InGa₃AlPAs₄ (Cm) by MACE-MPA-0 (machine-learned potential) -> atomic volume 24 Å3/atom
Mo₂SbS₂ (P2₁/m) by GGA-PBE -> atomic volume 19 Å3/atom; vs experiment: volume 18.68 Å³/atom (diffraction)